When a sheet of SnGeS3 (+1% biaxial strain in its plane) is calculated with SCAN, the electron affinity χ is 3.69 eV.

We ran HSE06 hybrid DFT on In8N3As4P (P3m1, #156) and found that its calculated band gap is 0.00 eV.

When Fe6CdSi (R-3m, #166) (spin-polarized, FM) is calculated with rVV10, the magnetic moment is 1.47 Bohr magnetons per atom.

We ran PET-OMat-S (machine-learned potential) on Mo2Re2FeCoGa2 (P-4m2, #115) and found that its K_0 is 225 GPa.

When MnPd2Al4 (R-3m) (spins alternating (10-11) planes) is calculated with r2SCAN meta-GGA, the magnetic moment is 0.00 Bohr magnetons per atom.

We ran HSE06 hybrid DFT on Ir2Co3PtAl2 (Pmmm, #47) and found that its calculated band gap is 0.00 eV.

We ran PET-MAD-S 1.6 (machine-learned potential) on MgPbSeTe (Pmm2, #25) (remark: without LO-TO splitting) and found that its highest phonon wavenumber at q = 0 (without LO–TO splitting) is 262 cm⁻¹.

We ran r²SCAN+D4 on C22H24S2 (P-1, #2) (at p = 0.5 GPa) (remark: doubtful) and found that its directionally averaged hole effective mass (harmonic mean) is 2.860 m₀.

When Ta2Se (C2/m) is calculated with DFT (PBEsol), the E_f is -0.46 eV atom⁻¹.

We ran r2SCAN meta-GGA on W3CrO12 (Cm, #8) (+1% isotropic strain within the (001) plane) and found that its distance from tungsten to the furthest atom in its first coordination sphere is 2.221 Å and its relative change in the (001) interplanar spacing is -1.284 %.

When Ru3Pt5 (Cmmm) (on the lattice of Ru3Ni5) is calculated with DFT-LDA, the electronic density of states near the Fermi level (within about 0.2 eV) is 0.931 states/eV per atom.

We ran r²SCAN+rVV10 on HfSnPt2Se8 (C2/m, #12) and found that its cell parameter a is 23.90 Å, its b is 3.746 Å, its c-axis length is 6.564 Å, its mass density is 7.742 g/cc, its average nearest-neighbor distance ⟨d_NN⟩ is 2.597 Å and its β angle of the conventional unit cell is 105.7 degrees.

When trigonal selenium is calculated with r²SCAN+D3(BJ), the mass density is 4.854 g/cc, the average nearest-neighbor distance ⟨d_NN⟩ is 2.384 Å, the cell parameter a is 4.317 Å, the c-axis length is 5.021 Å and the shortest interatomic distance involving Se is 2.384 Å. When it is measured, the density is 4810 kg/m³, or 4.81 g/cm³ (grey) and a = 4.364 Å (300 K).

We ran HSEsol on Ir3Co4 (R3m, #160) (+2% [1-100] uniaxial strain, lateral dimensions fixed) and found that its electronic density of states near the Fermi level (within about 0.2 eV) is 0.423 states/eV per atom, its spin polarization around the Fermi energy is -14.69 % and its largest atomic spin magnetic moment is 2.211 Bohr magnetons.

When Ga5N3Se3 (Pmm2, #25) is calculated with HSE06 hybrid DFT, the calculated band gap is 0.00 eV.

We ran r²SCAN+D3(BJ) on Ag2BiSbO4 (C2) (on the lattice of K2BiSbO4) and found that its directionally averaged hole effective mass (harmonic mean) is 1.433 m₀.

We ran DFT (PBEsol) on SrCa2Cu9 (R-3m, #166) (-3% isotropic strain within the (0001) plane) and found that its electronic density of states near the Fermi level (within about 0.4 eV) is 0.439 states/eV per atom, its energy difference ΔE with respect to the unstrained lattice is 11.21 meV per atom and its average in-plane stress (tensile positive) is -3.774 GPa.

When cinnabar (HgS) (P3221) (+1.5% shear strain between [1-100] and [11-20]) is calculated with MS0, the directionally averaged hole effective mass (harmonic mean) is 1.184 m₀.

We ran r2SCAN meta-GGA on lead metastannate (PbSnO3) (R3c, #161) and found that its cell volume per atom is 13.7 Å3/atom. When PbSnO3 (Fd-3m) is measured, the volume is 15.39 Å³/atom (diffraction).

We ran DFT-LDA on Sr2ZrPbO6 (I4/m, #87) (remark: doubtful: it includes the strain energy of another functional's geometry) and found that its E_f is -2.86 eV atom⁻¹.

When Ag7Ge (Fm-3m, #225) (+1% biaxial strain in (001), no Poisson relaxation) is calculated with r2SCAN meta-GGA, the electronic density of states near the Fermi level (within about 0.2 eV) is 0.267 states/eV per atom, the energy difference ΔE with respect to the unstrained lattice is 2.007 meV per atom and the average in-plane stress (tensile positive) is 1.952 GPa.

When baddeleyite titania (uniaxial [010] strain of +1%) is calculated with HSE06 hybrid DFT, the calculated minimum direct energy gap is 3.972 eV, the directionally averaged hole effective mass (harmonic mean) is 1.006 m₀, the energy difference ΔE with respect to the unstrained lattice is 0.824 meV per atom and the σ_uniaxial (tensile > 0) is 3.146 GPa. As measured, unstrained TiO2 (anatase, I41/amd) has a smallest direct gap of 3.5 eV and a hole mass of 0.8 m_e.

When sodium cyanamide (Na2CN2) (C2/m, #12) is calculated with HSE06 hybrid DFT, the calculated minimum direct energy gap is 4.432 eV.

We ran HSE12s on ScAgAlSn (Pmmm, #47) and found that its calculated band gap is 0.00 eV.

We ran HSE06 hybrid DFT on K2CuAuI6 (I4/mmm, #139) and found that its absorption edge at α = 10 μm⁻¹ is 1.154 eV, its refractive index n (λ = 589 nm) is 1.512, its optical constant k at λ = 589 nm is 1.696, its refractive index n (λ = 193 nm) is 2.284 and its optical constant k at λ = 193 nm is 0.959.

We ran PBEsol+DMFT on Ru2CoSi (F-43m, #216) (fixed Fe2CoSi cell) and found that its calculated band gap is 0.00 eV.

We ran optB86b-vdW on FePd2PtNi4 (Pmmm, #47) and found that its electronic density of states near the Fermi level (within about 0.2 eV) is 1.252 states/eV per atom, its spin polarization around the Fermi energy is -57.82 % and its largest atomic spin magnetic moment is 2.968 Bohr magnetons.

When tetragonal SrZrO3 (I4/mcm) is calculated with DFT (PBEsol), the cell volume per atom is 13.7 Å3/atom. As measured, SrZrO3 (Pnma) has a volume of 13.79 Å³/atom (diffraction).

When MgCdScN (Pm, #6) (ordered Pm structure with 33% unlike-atom pairs) is calculated with DFT (PBEsol), the E − E(P2/m ordering) is -9.842 meV per atom.

We ran DFT (PBEsol) on wurtzite-stannite copper cadmium germanium sulfide (+1% biaxial strain in (010), no Poisson relaxation) and found that its calculated minimum direct energy gap is 0.385 eV. When unstrained Cu2CdGeS4 (orthorhombic wurtzite-like, Pmn21) is measured, the band gap is 2.05 eV (quoted from earlier experiment).

We ran PET-OMat-S (machine-learned potential) on Mn8Sn (I4/mmm) and found that its K_0 is 198 GPa.

We ran DFT (PBEsol) on Mg2FeCu3 (R-3m, #166) (remark: not the ground state) and found that its cell volume per atom is 14.0 Å3/atom.